Relaxed structures from a DFT study of Se on O's site in Y3Al5O12 (Ia-3d)

They can include metastable forms and reference structures, such as a clean host or a free molecule. Learned potentials proposed many of the starting structures, and made any amorphous part.

A periodic cell (Al20O47SeY12, charge +5, net moment 1 μB), relaxed in HSE06 with forces of up to 0.18 eV/Å left:
80
Lattice="6.0052 6.0052 -6.0052 6.0052 6.0052 6.0052 6.0052 -6.0052 -6.0052" pbc="T T T"
O 11.654 0.602 -10.262
Al 10.464 0.001 -9.113
Al 9.05 2.897 -9.036
Al 9.03 -2.831 -8.948
O 13.2 2.392 -8.657
O 9.375 1.203 -8.399
Al 12.01 2.992 -7.508
O 8.455 3.59 -7.235
O 7.803 -0.337 -6.635
O 6.619 -4.234 -6.37
O 12.597 4.248 -6.392
Al 11.891 -0.068 -6.285
O 11.493 1.762 -6.281
Y 14.982 4.576 -6.061
Al 8.995 -1.466 -6.001
Y 8.955 1.499 -5.987
Al 9.234 4.52 -5.866
O 7.849 5.634 -5.774
O 6.588 1.8 -5.666
O 10.256 -0.325 -5.414
O 13.767 6.406 -5.385
O 8.381 -2.578 -4.781
O 9.656 3.322 -4.758
O 14.257 2.332 -4.705
Y 6.009 -2.988 -4.533
Al 5.963 3.011 -4.524
Y 11.911 3.225 -4.499
O 11.559 5.447 -4.284
O 6.38 -0.603 -4.238
O 8.649 1.203 -3.659
O 15.312 4.806 -3.698
O 9.306 7.2 -3.633
O 4.708 2.405 -3.369
O 7.211 3.615 -3.425
O 13.23 8.466 -3.314
Y 4.638 0.012 -3.058
Al 8.95 -2.967 -3.015
Al 7.525 0.011 -3.034
Y 10.458 -0.048 -2.999
Al 8.983 2.947 -3.016
Y 7.47 5.989 -3.022
Al 10.474 6.023 -3.018
Y 13.464 6.064 -3.017
O 10.864 2.301 -2.698
O 13.227 3.624 -2.679
O 4.761 -2.4 -2.646
O 9.368 4.767 -2.456
O 8.641 -1.187 -2.389
O 5.57 5.338 -1.918
O 6.388 0.643 -1.833
O 11.596 6.614 -1.807
Al 1.901 -0.712 -1.661
Y 6.022 2.988 -1.529
Al 12.038 2.955 -1.526
Y 11.839 8.94 -1.5
O 8.382 2.634 -1.257
O 3.568 3.358 -1.201
O 9.551 8.677 -1.211
O 4.194 -0.29 -0.716
O 7.761 6.337 -0.678
O 10.141 0.396 -0.607
O 11.416 4.202 -0.421
Y 9.101 4.472 -0.191
Al 9.025 7.449 -0.133
Al 11.861 0.04 -0.008
Al 6.039 0.075 -0.045
Al 8.949 1.538 0.003
Al 12.03 5.987 -0.033
Y 3.08 1.602 0.152
O 5.431 1.846 0.357
O 6.598 4.332 0.394
O 11.332 10.23 0.367
O 10.201 6.343 0.579
O 9.553 2.714 1.194
Al 6.024 3.066 1.513
Se 7.724 6.568 2.047
O 4.741 3.588 2.612
O 8.482 4.945 2.606
O 8.431 7.092 3.565
O 6.206 5.346 4.217

A periodic cell (Al20O47SeY12, charge +4), relaxed in HSE06 with forces of up to 0.18 eV/Å left:
80
Lattice="6.0052 6.0052 -6.0052 6.0052 6.0052 6.0052 6.0052 -6.0052 -6.0052" pbc="T T T"
O 11.611 0.662 -10.229
Al 10.462 0.041 -9.078
Al 9.101 2.92 -9.079
Al 9.042 -2.806 -8.868
O 13.256 2.42 -8.595
O 9.357 1.221 -8.354
Al 12.053 3 -7.451
O 8.262 3.548 -7.179
O 7.825 -0.336 -6.6
O 6.674 -4.2 -6.358
O 12.562 4.312 -6.356
Al 11.923 -0.073 -6.269
O 11.539 1.776 -6.212
Al 5.982 -5.95 -5.967
Al 6.026 -0.017 -6.022
Y 8.96 1.512 -5.962
Y 15.059 4.557 -6.023
Al 9.022 -1.454 -5.95
Al 8.926 4.529 -5.831
O 6.593 1.796 -5.624
O 10.28 -0.303 -5.38
O 13.874 6.407 -5.373
O 7.747 5.68 -5.289
O 14.233 2.414 -4.854
O 9.587 3.374 -4.764
O 8.407 -2.555 -4.73
Y 6.024 -2.977 -4.473
Al 5.972 3.022 -4.502
Y 11.796 3.319 -4.468
O 11.56 5.537 -4.29
O 6.391 -0.584 -4.212
O 15.331 4.814 -3.657
O 8.658 1.213 -3.598
O 9.353 7.263 -3.572
O 4.693 2.446 -3.369
O 7.198 3.58 -3.363
O 13.238 8.428 -3.36
Y 4.581 0.058 -3.149
Al 8.992 -2.947 -2.974
Al 7.516 0.017 -2.985
Y 7.476 5.997 -3.022
Al 10.476 6.05 -2.977
Y 13.485 6.083 -2.981
Y 10.497 -0.002 -2.933
Al 8.978 2.99 -2.945
O 13.223 3.662 -2.669
O 4.816 -2.484 -2.578
O 10.792 2.398 -2.618
O 9.375 4.797 -2.418
O 8.662 -1.16 -2.336
Al 2.118 -0.755 -2.014
O 5.555 5.349 -1.897
O 6.332 0.619 -1.786
O 11.636 6.624 -1.788
Y 6.016 2.989 -1.505
Al 12.033 3.001 -1.488
Y 11.939 8.964 -1.494
O 8.374 2.645 -1.192
O 9.611 8.694 -1.191
O 3.574 3.353 -1.144
O 3.653 -0.306 -0.973
O 7.758 6.321 -0.717
O 10.238 0.37 -0.628
O 11.425 4.221 -0.361
Al 9.027 7.421 -0.193
Al 6.195 0.124 0.013
Al 9.056 1.526 -0.02
Y 9.012 4.481 0.015
Y 3.007 1.571 0.207
O 5.414 1.8 0.361
O 6.565 4.287 0.368
O 11.386 10.247 0.362
O 10.206 6.369 0.557
O 9.667 2.623 1.191
Al 6.011 3.046 1.516
Se 7.382 7.061 1.998
O 8.782 4.699 2.473
O 4.788 3.641 2.65
O 8.442 7.182 3.392
O 6.41 5.448 4.197

A periodic cell (Al20O47SeY12, charge +3, net moment 1 μB), relaxed in HSE06 with forces of up to 0.16 eV/Å left:
80
Lattice="6.0052 6.0052 -6.0052 6.0052 6.0052 6.0052 6.0052 -6.0052 -6.0052" pbc="T T T"
Al 11.986 0.034 -11.954
O 11.626 0.667 -10.22
Al 10.479 0.049 -9.061
Al 9.098 2.927 -9.075
O 13.255 2.428 -8.608
O 9.372 1.235 -8.345
Al 12.05 3 -7.461
O 8.292 3.543 -7.197
O 7.826 -0.332 -6.599
O 6.664 -4.202 -6.361
O 12.529 4.321 -6.372
O 11.529 1.775 -6.233
Al 9.027 -1.472 -5.995
Al 6.023 -0.009 -6.019
Y 8.99 1.505 -5.958
Y 15.052 4.526 -6.002
Al 8.931 4.524 -5.842
O 6.61 1.794 -5.623
O 10.288 -0.326 -5.409
O 13.869 6.407 -5.379
O 7.756 5.671 -5.273
O 14.423 2.659 -4.818
O 9.605 3.379 -4.768
O 8.42 -2.553 -4.745
Y 6.022 -2.977 -4.478
Al 5.979 3.005 -4.493
Y 11.844 3.301 -4.469
O 11.569 5.539 -4.286
O 6.389 -0.584 -4.212
O 8.667 1.204 -3.593
O 15.345 4.85 -3.628
O 9.364 7.267 -3.593
O 4.724 2.411 -3.356
O 7.206 3.574 -3.36
O 13.238 8.425 -3.362
Y 4.562 0.065 -3.157
Al 9.003 -2.953 -2.974
Al 7.517 0.01 -2.986
Al 15.003 3.151 -3.002
Y 7.496 6.013 -3.006
Al 10.483 6.059 -2.975
Y 13.498 6.078 -2.973
Y 10.522 0.008 -2.913
Al 8.984 2.995 -2.945
O 13.196 3.693 -2.659
O 4.82 -2.482 -2.588
O 10.772 2.422 -2.603
O 9.378 4.805 -2.419
O 8.665 -1.166 -2.339
Al 2.091 -0.732 -2.049
O 5.579 5.353 -1.889
O 6.336 0.615 -1.785
O 11.645 6.619 -1.783
Y 5.996 2.983 -1.514
Al 12.027 3.009 -1.489
Y 11.936 8.964 -1.482
O 8.376 2.645 -1.191
O 3.534 3.326 -1.208
O 9.618 8.664 -1.211
O 3.637 -0.305 -0.989
O 7.773 6.354 -0.707
O 10.247 0.376 -0.622
O 11.422 4.227 -0.354
Al 5.948 5.931 -0.252
Al 8.988 7.494 -0.068
Al 6.191 0.126 0.015
Al 9.058 1.525 -0.021
Y 9.01 4.507 0.01
Y 2.987 1.574 0.176
O 6.577 4.262 0.346
O 5.404 1.799 0.36
O 11.371 10.232 0.4
O 10.204 6.383 0.571
O 9.667 2.621 1.19
Al 6.014 3.045 1.514
Se 7.159 6.931 2.042
O 8.778 4.69 2.456
O 4.797 3.65 2.647
O 8.354 7.126 3.345
O 6.39 5.372 4.294

A periodic cell (Al20O47SeY12, charge +2), relaxed in HSE06 with forces of up to 0.19 eV/Å left:
80
Lattice="6.0052 6.0052 -6.0052 6.0052 6.0052 6.0052 6.0052 -6.0052 -6.0052" pbc="T T T"
O 11.615 0.604 -10.253
Al 10.46 -0.031 -9.094
Al 9.054 2.968 -9.019
O 13.241 2.409 -8.66
O 9.36 1.187 -8.433
Al 12.047 3.019 -7.521
O 8.387 3.433 -7.234
O 7.822 -0.349 -6.611
O 6.591 -4.239 -6.395
O 11.364 1.829 -6.412
O 12.664 4.227 -6.355
Al 11.956 -0.017 -6.261
Al 9.031 -1.46 -5.964
Al 6.02 -0.023 -6.02
Y 8.987 1.514 -6.02
Al 9 4.517 -5.987
Y 15.007 4.537 -6.003
Al 17.977 6.016 -5.986
O 6.597 1.79 -5.641
O 7.791 5.667 -5.452
O 10.283 -0.31 -5.38
O 13.794 6.379 -5.39
O 8.417 -2.604 -4.779
O 9.524 3.374 -4.776
O 14.215 2.213 -4.739
Y 6.014 -3.006 -4.528
Al 5.974 2.998 -4.511
Y 11.714 3.312 -4.518
Se 12.962 0.954 -4.252
O 6.389 -0.607 -4.238
O 11.621 5.499 -4.205
O 15.317 4.724 -3.663
O 8.631 1.202 -3.617
O 9.364 7.235 -3.58
O 4.729 2.406 -3.395
O 7.188 3.592 -3.373
O 13.219 8.427 -3.367
Y 7.497 5.976 -3.081
Al 8.99 -2.986 -3.008
Y 4.574 -0.01 -3.048
Al 7.498 0.004 -3.018
Al 8.951 2.984 -2.975
Al 10.485 6.037 -2.964
Y 13.493 6.028 -2.993
Y 10.433 -0.002 -2.938
Al 3.006 3.002 -2.855
O 4.836 -2.414 -2.654
O 13.204 3.583 -2.686
O 10.732 2.391 -2.63
O 8.64 -1.188 -2.383
O 9.382 4.773 -2.431
O 2.794 1.166 -2.165
O 5.586 5.358 -1.898
O 6.372 0.615 -1.806
O 11.635 6.624 -1.774
Y 5.995 2.992 -1.514
Al 12 2.967 -1.528
Y 11.985 8.983 -1.497
O 8.361 2.632 -1.205
O 3.626 3.418 -1.169
O 9.59 8.684 -1.171
O 7.806 6.324 -0.817
O 10.174 0.349 -0.614
O 4.262 -0.417 -0.545
O 11.425 4.203 -0.395
Al 9.037 7.394 -0.162
Al 6.026 0.052 -0.019
Al 8.984 1.508 0.002
Y 9.008 4.47 -0.014
Y 3.08 1.531 0.085
O 6.585 4.263 0.336
O 5.417 1.821 0.361
O 11.376 10.225 0.376
O 10.211 6.327 0.565
O 9.617 2.632 1.194
Al 6.009 3.046 1.502
O 8.742 4.737 2.489
O 4.778 3.628 2.642
Al 7.799 5.754 3.534
O 6.293 5.35 4.24

A periodic cell (Al20O47SeY12, charge +1, net moment 1 μB), relaxed in HSE06 with forces of up to 0.21 eV/Å left:
80
Lattice="6.0052 6.0052 -6.0052 6.0052 6.0052 6.0052 6.0052 -6.0052 -6.0052" pbc="T T T"
Al 11.976 -0.005 -11.973
O 11.627 0.618 -10.243
Al 10.472 -0.009 -9.08
Al 9.048 2.969 -9.012
O 13.238 2.408 -8.665
O 9.363 1.199 -8.424
Al 12.038 3.013 -7.527
O 8.401 3.406 -7.219
O 7.801 -0.351 -6.62
O 6.593 -4.241 -6.396
O 11.351 1.82 -6.432
O 12.633 4.235 -6.375
Al 11.942 -0.034 -6.253
Al 9.008 -1.483 -6.007
Y 8.998 1.503 -6.009
Al 9.003 4.51 -5.983
Y 14.994 4.489 -5.977
O 6.601 1.784 -5.637
O 10.247 -0.343 -5.434
O 7.795 5.657 -5.424
O 13.79 6.372 -5.395
O 8.411 -2.614 -4.794
O 14.426 2.531 -4.777
O 9.552 3.373 -4.773
Y 6.013 -3.006 -4.528
Al 5.988 2.988 -4.5
Y 11.775 3.292 -4.518
O 6.388 -0.607 -4.236
Se 12.785 0.857 -4.229
O 11.624 5.497 -4.206
O 8.642 1.194 -3.61
O 15.334 4.773 -3.637
O 9.371 7.235 -3.6
O 4.772 2.386 -3.369
O 7.207 3.591 -3.372
O 13.213 8.425 -3.365
Y 7.51 5.992 -3.061
Al 8.999 -2.992 -3.011
Y 4.56 -0.007 -3.042
Al 7.503 -0.005 -3.016
Al 2.992 2.992 -2.959
Al 8.967 2.988 -2.974
Al 10.488 6.041 -2.967
Y 13.5 6.024 -2.99
Y 10.45 -0.008 -2.911
O 4.832 -2.413 -2.662
O 13.191 3.612 -2.675
O 10.729 2.411 -2.612
O 8.635 -1.204 -2.385
O 9.379 4.785 -2.421
O 2.769 1.152 -2.199
O 5.604 5.357 -1.901
O 6.375 0.609 -1.805
O 11.637 6.618 -1.774
Y 5.995 2.979 -1.521
Al 12.001 2.977 -1.523
Y 11.974 8.975 -1.488
O 8.371 2.628 -1.205
O 3.601 3.395 -1.212
O 9.61 8.657 -1.214
O 7.812 6.354 -0.786
O 4.25 -0.409 -0.555
O 10.187 0.343 -0.601
O 11.416 4.205 -0.383
Al 9.013 7.459 -0.075
Al 6.019 0.047 -0.02
Al 8.989 1.498 0.001
Y 8.996 4.491 -0.012
Al 12.013 5.987 -0.01
Y 3.061 1.525 0.051
O 6.595 4.232 0.308
O 5.408 1.817 0.358
O 11.369 10.211 0.405
O 10.205 6.338 0.581
O 9.611 2.629 1.196
Al 6.01 3.043 1.494
O 8.731 4.728 2.49
O 4.786 3.636 2.631
Al 7.751 5.762 3.486
O 6.312 5.306 4.309

A periodic cell (Al20O47SeY12), relaxed in HSE06 with forces of up to 0.18 eV/Å left:
80
Lattice="6.0052 6.0052 -6.0052 6.0052 6.0052 6.0052 6.0052 -6.0052 -6.0052" pbc="T T T"
Al 11.995 -0.013 -11.959
O 11.639 0.634 -10.236
Al 10.485 0.012 -9.067
Al 9.045 2.975 -9.001
O 13.238 2.408 -8.671
O 9.365 1.213 -8.422
Al 12.036 3.011 -7.531
O 8.414 3.379 -7.204
O 7.771 -0.356 -6.639
O 11.343 1.812 -6.458
O 6.605 -4.237 -6.397
O 12.624 4.235 -6.385
Al 11.918 -0.055 -6.246
Al 8.974 -1.503 -6.047
Y 9.008 1.489 -6.003
Al 9.01 4.501 -5.983
Y 15.01 4.492 -5.984
O 6.595 1.78 -5.637
O 10.201 -0.376 -5.514
O 7.81 5.65 -5.397
O 13.793 6.382 -5.401
O 8.402 -2.623 -4.809
O 14.561 2.687 -4.81
O 9.582 3.368 -4.775
Y 6.014 -3.002 -4.531
Al 5.992 2.982 -4.495
Y 11.834 3.253 -4.524
O 6.388 -0.602 -4.239
Se 12.652 0.76 -4.225
O 11.632 5.486 -4.208
O 8.651 1.192 -3.61
O 15.347 4.814 -3.609
O 9.379 7.237 -3.615
O 4.797 2.37 -3.354
O 7.221 3.584 -3.378
O 13.209 8.427 -3.364
Al 9.006 -2.994 -3.012
Y 4.55 -0.008 -3.033
Al 7.51 -0.01 -3.02
Al 8.985 2.995 -2.98
Y 7.521 6.004 -3.044
Al 10.491 6.038 -2.978
Y 13.504 6.025 -2.995
Y 10.467 0 -2.88
O 4.836 -2.408 -2.667
O 13.2 3.614 -2.674
O 10.73 2.437 -2.596
O 8.625 -1.218 -2.391
O 9.377 4.793 -2.421
O 2.761 1.148 -2.221
O 5.619 5.351 -1.909
O 6.383 0.6 -1.803
O 11.631 6.618 -1.779
Y 6.007 2.963 -1.524
Al 12.008 2.984 -1.523
Y 11.969 8.976 -1.483
O 8.381 2.628 -1.211
O 3.592 3.375 -1.236
O 9.614 8.639 -1.234
O 7.817 6.366 -0.784
O 4.249 -0.407 -0.562
O 10.212 0.365 -0.591
O 11.414 4.208 -0.38
Al 6.02 0.036 -0.017
Y 3.054 1.516 0.029
Al 8.997 1.507 0.002
Y 8.979 4.509 -0.011
Al 11.998 5.992 -0.014
Al 8.983 7.495 -0.025
O 6.606 4.198 0.282
O 5.405 1.808 0.36
O 11.373 10.212 0.426
O 10.192 6.345 0.591
O 9.608 2.637 1.201
Al 6.008 3.044 1.491
O 8.727 4.723 2.501
O 4.788 3.637 2.628
Al 9.007 9.005 2.995
Al 7.709 5.79 3.432
O 6.347 5.281 4.366

A periodic cell (Al20O47SeY12, charge -1, net moment 1 μB), relaxed in HSE06 with forces of up to 0.11 eV/Å left:
80
Lattice="6.0052 6.0052 -6.0052 6.0052 6.0052 6.0052 6.0052 -6.0052 -6.0052" pbc="T T T"
O 11.648 0.65 -10.225
Al 10.487 0.014 -9.068
Al 9.035 2.983 -8.988
O 13.225 2.384 -8.681
O 9.369 1.219 -8.427
Al 12.035 3.011 -7.538
O 8.438 3.379 -7.197
O 7.768 -0.351 -6.64
O 11.348 1.805 -6.469
O 6.629 -4.224 -6.387
O 12.606 4.23 -6.393
Al 11.906 -0.061 -6.246
Al 8.967 -1.507 -6.057
Y 15.077 4.488 -6.055
Y 9.006 1.494 -5.986
Al 9.014 4.506 -5.98
Al 6.003 6.003 -5.942
O 6.585 1.784 -5.635
O 10.196 -0.384 -5.548
O 7.824 5.655 -5.37
O 13.792 6.381 -5.411
O 8.384 -2.627 -4.822
O 14.559 2.691 -4.813
O 9.589 3.374 -4.77
Y 6.012 -2.997 -4.53
Al 6.01 2.982 -4.487
Y 11.855 3.239 -4.522
O 6.375 -0.592 -4.25
Se 12.599 0.738 -4.213
O 11.631 5.484 -4.211
O 8.651 1.19 -3.602
O 15.349 4.821 -3.593
O 9.373 7.226 -3.632
O 4.808 2.374 -3.354
O 7.235 3.575 -3.364
O 13.21 8.436 -3.368
Al 8.992 -3.007 -3.018
Y 4.553 -0.001 -3.035
Al 7.503 -0.005 -3.034
Al 9.002 2.982 -2.974
Al 15.018 3.018 -3.024
Y 7.521 5.999 -3.039
Al 10.489 6.037 -2.979
Y 13.504 6.041 -3.006
Y 10.468 -0.094 -2.802
O 4.841 -2.4 -2.675
O 13.206 3.615 -2.668
O 10.738 2.467 -2.583
O 8.555 -1.251 -2.41
O 9.371 4.799 -2.412
O 2.778 1.162 -2.236
O 5.624 5.344 -1.915
O 6.379 0.603 -1.811
O 11.627 6.607 -1.785
Y 6.009 2.959 -1.526
Al 12.014 2.99 -1.515
Y 11.899 9.042 -1.48
O 9.581 8.575 -1.254
O 8.38 2.63 -1.202
O 3.594 3.371 -1.237
O 7.801 6.348 -0.772
O 4.245 -0.399 -0.57
O 10.238 0.422 -0.55
O 11.412 4.21 -0.371
Al 6.027 0.021 -0.023
Y 3.057 1.516 0.022
Al 8.993 1.514 0.018
Y 8.98 4.507 -0.012
Al 11.994 6.007 -0.026
Al 8.958 7.485 -0.012
O 5.411 1.797 0.345
O 6.603 4.186 0.275
O 11.396 10.239 0.481
O 10.181 6.342 0.596
O 9.601 2.652 1.21
Al 6.012 3.026 1.482
O 8.739 4.732 2.498
O 4.763 3.606 2.574
Al 7.726 5.812 3.413
O 6.416 5.303 4.398

A periodic cell (Al20O47SeY12, charge +6), relaxed in DD-RSH-CAM with forces of up to 0.22 eV/Å left:
80
Lattice="6.0052 6.0052 -6.0052 6.0052 6.0052 6.0052 6.0052 -6.0052 -6.0052" pbc="T T T"
Al 11.915 0.085 -11.899
O 11.646 0.632 -10.215
Al 10.456 0.065 -9.068
Al 14.931 2.993 -8.996
O 13.194 2.395 -8.644
O 9.338 1.251 -8.417
Al 11.976 2.998 -7.525
O 8.429 3.477 -6.993
O 7.813 -0.326 -6.602
O 12.533 4.303 -6.458
O 6.675 -4.227 -6.32
O 11.476 1.794 -6.279
Al 11.915 -0.046 -6.243
Y 15.002 4.527 -6.057
Al 9.003 -1.471 -6.015
Y 8.975 1.494 -5.996
O 7.763 5.595 -5.705
O 6.523 1.773 -5.642
Al 9.139 4.471 -5.617
O 13.804 6.403 -5.478
O 10.26 -0.332 -5.393
O 8.418 -2.572 -4.773
O 14.302 2.593 -4.772
Al 5.9 3.046 -4.59
O 9.698 3.268 -4.556
Y 12.015 3.306 -4.602
Y 5.995 -2.951 -4.513
O 6.343 -0.598 -4.255
O 11.515 5.484 -4.34
O 15.36 4.884 -3.716
O 8.63 1.204 -3.56
O 9.31 7.199 -3.623
O 7.09 3.655 -3.453
O 4.672 2.465 -3.433
O 13.212 8.478 -3.332
Y 4.539 0.087 -3.195
Al 15.02 3.226 -3.075
Y 13.493 6.11 -3.057
Y 10.307 -0.207 -3.043
Al 7.432 0.012 -3.007
Al 8.689 3.018 -3.031
Al 10.455 6 -3.019
O 11.846 1.688 -2.943
Y 7.448 6.096 -2.92
O 4.777 -2.473 -2.678
O 13.244 3.781 -2.702
O 9.305 4.772 -2.467
O 8.545 -1.214 -2.382
O 5.54 5.396 -1.871
O 6.274 0.662 -1.849
O 11.612 6.564 -1.832
Al 2.276 -0.882 -1.588
Y 5.884 3.026 -1.533
Al 12.295 2.996 -1.478
Y 11.841 8.796 -1.52
O 8.422 2.634 -1.296
O 3.523 3.36 -1.242
O 9.536 8.62 -1.217
O 3.928 -0.401 -0.767
O 10.258 0.41 -0.688
O 7.714 6.356 -0.608
O 11.445 4.159 -0.481
Al 6.078 0.109 -0.075
Al 9.012 1.521 -0.068
Y 9.02 4.496 -0.14
Al 12.021 5.971 -0.047
Al 8.931 7.493 -0.018
Y 3.043 1.583 0.155
O 11.399 10.268 0.212
O 5.398 1.828 0.343
O 6.548 4.29 0.366
O 10.151 6.334 0.546
O 9.556 2.688 1.135
Al 6.005 3.052 1.5
O 4.743 3.591 2.648
O 8.683 4.838 2.713
Se 7.144 6.589 2.68
Al 9.065 2.949 2.889
O 8.405 7.199 3.589
O 6.559 5.5 3.889

A periodic cell (Al20O47SeY12, charge +5, net moment 1 μB), relaxed in DD-RSH-CAM with forces of up to 0.25 eV/Å left:
80
Lattice="6.0052 6.0052 -6.0052 6.0052 6.0052 6.0052 6.0052 -6.0052 -6.0052" pbc="T T T"
O 11.66 0.581 -10.265
Al 10.471 0.001 -9.114
Al 9.05 2.882 -9.043
Al 9.045 -2.81 -8.928
O 13.201 2.409 -8.662
O 9.375 1.202 -8.421
Al 12.016 2.993 -7.511
O 8.473 3.605 -7.255
O 7.799 -0.333 -6.616
O 6.582 -4.236 -6.375
O 12.597 4.24 -6.387
Al 11.884 -0.068 -6.287
O 11.507 1.765 -6.29
Y 14.981 4.578 -6.061
Al 8.99 -1.462 -5.996
Y 8.946 1.498 -5.974
Al 9.242 4.518 -5.892
O 7.867 5.632 -5.832
O 6.572 1.804 -5.665
O 10.246 -0.318 -5.424
O 13.768 6.404 -5.397
O 8.394 -2.584 -4.785
O 9.645 3.333 -4.769
O 14.269 2.294 -4.688
Y 6.017 -2.989 -4.537
Al 5.962 3.014 -4.519
Y 11.895 3.232 -4.498
O 11.579 5.452 -4.27
O 6.376 -0.59 -4.235
O 15.313 4.811 -3.681
O 8.647 1.205 -3.644
O 9.309 7.192 -3.63
O 4.711 2.421 -3.359
O 7.207 3.604 -3.419
O 13.225 8.481 -3.314
Al 8.946 -2.967 -3.02
Y 4.645 0.004 -3.045
Al 7.52 0.012 -3.035
Y 10.454 -0.043 -2.993
Al 8.977 2.953 -3.02
Y 7.472 5.999 -3.003
Al 10.477 6.019 -3.024
Y 13.465 6.068 -3.013
O 4.76 -2.419 -2.65
O 10.857 2.319 -2.7
O 13.234 3.6 -2.683
O 9.37 4.77 -2.471
O 8.643 -1.183 -2.405
O 2.441 1.083 -2.428
O 5.569 5.357 -1.914
O 6.393 0.634 -1.832
O 11.594 6.606 -1.813
Al 1.871 -0.731 -1.674
Y 6.033 2.987 -1.521
Al 12.036 2.956 -1.531
Y 11.819 8.928 -1.5
O 8.396 2.632 -1.258
O 3.56 3.369 -1.19
O 9.53 8.672 -1.206
O 4.237 -0.297 -0.683
O 7.764 6.324 -0.677
O 10.133 0.394 -0.592
O 11.429 4.202 -0.424
Y 9.114 4.47 -0.205
Al 9.019 7.436 -0.134
Al 11.851 0.04 -0.01
Al 6.045 0.076 -0.041
Al 8.946 1.538 0.001
Al 12.025 5.989 -0.032
Y 3.095 1.594 0.148
O 5.442 1.846 0.361
O 6.562 4.329 0.385
O 11.335 10.224 0.371
O 10.203 6.339 0.557
O 9.534 2.713 1.192
Al 6.02 3.069 1.514
Se 7.763 6.603 2.073
O 4.736 3.575 2.613
O 8.465 4.981 2.608
O 6.19 5.343 4.23

A periodic cell (Al20O47SeY12, charge +4), relaxed in DD-RSH-CAM with forces of up to 0.36 eV/Å left:
80
Lattice="6.0052 6.0052 -6.0052 6.0052 6.0052 6.0052 6.0052 -6.0052 -6.0052" pbc="T T T"
O 11.61 0.653 -10.23
Al 10.469 0.048 -9.075
Al 9.055 -2.782 -8.844
O 13.259 2.44 -8.597
O 9.354 1.225 -8.376
Al 12.056 3.001 -7.453
O 8.247 3.556 -7.173
O 7.823 -0.33 -6.58
O 6.662 -4.197 -6.357
O 12.543 4.315 -6.353
Al 11.922 -0.072 -6.273
O 11.557 1.778 -6.22
Al 5.984 -5.952 -5.963
Al 6.023 -0.019 -6.018
Y 8.957 1.508 -5.953
Y 15.069 4.55 -6.016
Al 9.018 -1.448 -5.941
Al 8.889 4.526 -5.831
O 6.574 1.795 -5.621
O 10.278 -0.3 -5.395
O 13.887 6.403 -5.39
O 7.736 5.681 -5.272
O 14.241 2.394 -4.878
O 9.573 3.382 -4.773
O 8.421 -2.556 -4.728
Y 6.024 -2.977 -4.473
Al 5.967 3.02 -4.5
Y 11.777 3.326 -4.47
O 11.576 5.545 -4.282
O 6.384 -0.572 -4.204
O 8.659 1.209 -3.579
O 15.336 4.822 -3.633
O 9.358 7.262 -3.567
O 4.693 2.463 -3.358
O 7.194 3.56 -3.358
O 13.235 8.436 -3.366
Al 3.102 -3.089 -3.094
Y 4.574 0.06 -3.144
Al 8.992 -2.946 -2.974
Al 7.512 0.014 -2.982
Y 7.48 5.997 -3.02
Al 10.481 6.052 -2.982
Y 13.486 6.089 -2.975
Y 10.497 0.001 -2.918
Al 8.978 2.991 -2.944
O 13.233 3.653 -2.669
O 4.818 -2.513 -2.58
O 10.794 2.418 -2.618
O 9.379 4.797 -2.442
O 8.666 -1.156 -2.343
Al 2.105 -0.769 -2.028
O 5.56 5.367 -1.896
O 6.334 0.607 -1.779
O 11.635 6.614 -1.789
Y 6.021 2.984 -1.5
Al 12.04 3.003 -1.49
Y 11.941 8.962 -1.492
O 8.392 2.642 -1.192
O 9.606 8.689 -1.195
O 3.563 3.361 -1.129
O 3.59 -0.316 -0.983
O 7.765 6.31 -0.723
O 10.241 0.365 -0.621
O 11.447 4.221 -0.36
Al 9.026 7.412 -0.208
Al 6.219 0.128 0.02
Al 9.066 1.523 -0.025
Y 9.013 4.48 0.011
Y 3.001 1.567 0.209
O 5.431 1.795 0.364
O 6.548 4.281 0.359
O 11.386 10.24 0.37
O 10.2 6.365 0.543
O 9.659 2.621 1.181
Al 6.01 3.048 1.517
Se 7.413 7.097 1.984
O 8.791 4.687 2.483
O 4.79 3.634 2.65
O 8.444 7.181 3.356
O 6.413 5.448 4.212
